Computed values

Q: What does DFT-PBEsol give for CeRu2As2 (I4/mmm, #139)?
A: The ΔH_f is -0.70 eV atom⁻¹.

Q: What does hybrid DFT (HSE06) give for Ca4Nb2O9 (P63/m, #176)?
A: The ΔH_f is -3.10 eV atom⁻¹.

Task: estimate the DFT-PBEsol result for TiMoN2 (P-3m1, #164).
Answer: ΔH_f -1.20 eV atom⁻¹

Q: What does DFT (r2SCAN) give for CrBiO3 (Pm-3m, #221) (remark: not the ground state)?
A: The ΔH_f is -1.68 eV atom⁻¹.

Q: What does DFT-PBEsol give for Lu2IrCrO8 (Cmmm, #65)?
A: The ΔH_f is -2.15 eV atom⁻¹.

Q: What does DFT (r2SCAN) give for Y2CoPtGa4Al8 (I4/mmm, #139)?
A: The ΔH_f is -0.61 eV atom⁻¹.

Q: What does MACE-MPA-0 (machine-learned potential) give for CoCu2Al4 (C2/m, #12)?
A: The ΔH_f is -0.14 eV atom⁻¹.

Task: estimate the MACE-MPA-0 (machine-learned potential) result for Ca3In3Si2TaO14 (P321).
Answer: ΔH_f -2.67 eV atom⁻¹

Task: estimate the DFT (r2SCAN) result for HfCoSi (R-3m, #166).
Answer: ΔH_f -0.31 eV atom⁻¹

Task: estimate the MS1 result for Zr3Co2Cu3 (P-62m) (remark: doubtful: it includes the strain energy of another functional's geometry).
Answer: ΔH_f -0.22 eV atom⁻¹

Task: estimate the BLYP result for Ru2Cu3PtAl6 (P4/mmm) (remark: doubtful: it includes the strain energy of another functional's geometry).
Answer: ΔH_f -0.51 eV atom⁻¹

Experiment gives Pd3In (I4/mmm) a formation enthalpy of -212.6 kJ/mol (powder, 320 K, liquid-tin solution calorimetry).
Q: What does DFT-PBEsol give for Pd3In (Fm-3m, #225)?
A: The ΔH_f is -0.44 eV atom⁻¹.